DFT results

r2SCAN gives Pb₃S₄Se₂Sn₃ [P3m1] (-1% axial strain in the [0001] direction) (remark: without LO-TO splitting) a highest optical phonon frequency at Γ of 234 cm^-1.
LDA gives rock-salt YN [Fm-3m] an average volume per atom of 14.0 Å^3/atom. As measured, it has a volume of 14.65 Å³/atom (diffraction).